Calculated properties

Task: estimate the HSE06+D3(BJ) result for InSbSSe2 (P3m1) (+1% uniaxial strain along [11-20]).
Answer: mean electron mass 0.17 m_e

Task: estimate the GLLB-SC result for moganite (SiO2) (C2/c) (+3% uniaxial strain along [100]).
Answer: mean electron mass 0.55 m_e
In the lab, SiO2 (amorphous) shows an electron mass of 0.5 m_e (film, tunnelling effective mass, thermally grown thin oxide, Fowler-Nordheim tunnelling).

Task: estimate the LDA+SOC result for CSe2 (#136).
Answer: mean electron mass 1.23 m_e

Q: What does DFT (r2SCAN) give for HfZrSn2S8 (C2/m) (-2.4% biaxial strain in the (001) plane)?
A: The mean electron mass is 0.43 m_e.

Q: What does HSE06+D3(BJ) give for C14H4S12 (#2)?
A: The mean electron mass is 2.55 m_e.

Q: What does hybrid DFT (HSE06) give for NaAu3HfTe4 (P-43m) (+3.6% biaxial strain in the (001) plane, other dimensions held)?
A: The mean electron mass is 0.17 m_e.

Task: estimate the r2SCAN+D4 result for C7H6N4Te3 (#2).
Answer: mean electron mass 1.12 m_e

Task: estimate the r2SCAN+D3(BJ)-ATM result for C4H10N2O4 (#19) (-1.5% biaxial strain in the (001) plane).
Answer: mean electron mass 3.25 m_e

Q: What does DFT (PBEsol) give for AlGaBAs3 (#8) (remark: doubtful)?
A: The mean electron mass is 0.33 m_e.

Q: What does HSE06+D3 give for C12H24N2Se2 (#2)?
A: The mean electron mass is 2.96 m_e.

Task: estimate the AM05 result for LuCuO2 (R-3m).
Answer: mean electron mass 0.60 m_e

Q: What does LAK give for InAuS2 (#84) (+1% biaxial strain in the (001) plane)?
A: The mean electron mass is 1.22 m_e.

Q: What does WC give for Pb2SrBaS4 (#10)?
A: The mean electron mass is 0.27 m_e.

Q: What does DFT (r2SCAN) give for InAgMgTe3 (#8)?
A: The mean electron mass is 0.12 m_e.

Task: estimate the optPBE-vdW result for ZnBeTe2 (#6) (remark: doubtful).
Answer: mean electron mass 0.41 m_e

Task: estimate the r2SCAN+D3(BJ) result for GeSi4C4Sn (#82).
Answer: mean electron mass 0.28 m_e

Task: estimate the rVV10 result for SbCl5 (#14) (at 3 GPa).
Answer: mean electron mass 0.60 m_e

Q: What does r2SCAN+D3(BJ) give for Sc2Si4O11 (#2) (at 1.5 GPa)?
A: The mean electron mass is 1.58 m_e.

Task: estimate the DFT (PBEsol) result for Ga2Sr3As4 (#15).
Answer: mean electron mass 0.30 m_e

Task: estimate the DFT (PBEsol) result for MnCaBaO4 (#107) (remark: doubtful).
Answer: mean electron mass 0.40 m_e

Task: estimate the TASK result for PbCO3 (#59) (at 4 GPa).
Answer: mean electron mass 1.36 m_e

Task: estimate the hybrid DFT (HSE06) result for Be2BO3H (#167).
Answer: mean electron mass 1.26 m_e

Q: What does MVS give for HgCdTl4Si2S8 (#111)?
A: The mean electron mass is 0.39 m_e.

Task: estimate the DFT-LDA result for wurtzite ZnTe (-0.8% biaxial strain in the (10-10) plane).
Answer: mean electron mass 0.07 m_e
In the lab, unstrained ZnTe (F-43m) shows an electron mass of 0.13 m_e.